Within DFT-HSE06, GaCuSSe (I2₁2₁2₁, orthorhombic) is found to have a calculated VBM–CBM gap of 1.75 eV. In the lab, GaCuSSe (I-42d) shows an optical gap of 1.92 eV (temperature not clearly stated, probably 77 K, absorption). Within DFT-PBEsol, ZrNbAl4 (P6/mmm) is found to have a calculated VBM–CBM gap of 0.00 eV. B₂NAs (P4̄m2, tetragonal) (uniaxial [001] strain of +0.8%) was studied in optPBE-vdW (remark: doubtful: the gap is so narrow that the bands may be crossed or inverted), where its calculated VBM–CBM gap equals 0.13 eV. Co2RhNi3Mg6 (Immm) (-2% biaxial strain in the (001) plane) was studied in DFT-HSE06, where its calculated VBM–CBM gap equals 0.00 eV. Within HSE06+D3, 1T-PtS₂ ((101̄0)-plane biaxial strain: +3%) is found to have a calculated VBM–CBM gap of 1.35 eV. In experiments on unstrained PtS2 (P-3m1), the band gap is 0.95 eV. Within WC, 2H-CuAlO2 (P63/mmc) (-3.6% biaxial strain in the (11-20) plane, other dimensions held) is found to have a calculated VBM–CBM gap of 2.42 eV. Within evGW0@r²SCAN, wurtzite BeO (P6₃mc, hexagonal) (+2% axial strain along [11̄00] at fixed cross-section) is found to have a calculated VBM–CBM gap of 10.94 eV. Experimentally, unstrained BeO (wurtzite, P63mc) has a band gap of 10.6 eV. Within DFT-HSE06, TiSi (P63/mmc) is found to have a calculated VBM–CBM gap of 0.00 eV. In experiments on TiSi (Pnma), the band gap is 0 eV (metallic, no gap). Within r²SCAN+rVV10, CoTiSi (P4/nmm, tetragonal) (under an applied pressure of 5 GPa) is found to have a calculated VBM–CBM gap of 0.00 eV. L12 Ni₃Ge (uniaxial [111] strain of +1.6%) was studied in DFT-HSE06, where its calculated VBM–CBM gap equals 0.00 eV. Within DFT-r2SCAN, ordered In₀.₂₅Al₀.₇₅Sb₀.₅P₀.₅ (P3m1, trigonal) (uniaxial [11̄00] strain of +1%) is found to have a calculated VBM–CBM gap of 0.51 eV. ordered MgSn₀.₅Si₀.₅N₂ (I4̄2m, tetragonal) (under an applied pressure of 5 GPa) was studied in DFT-PBEsol, where its calculated VBM–CBM gap equals 1.48 eV.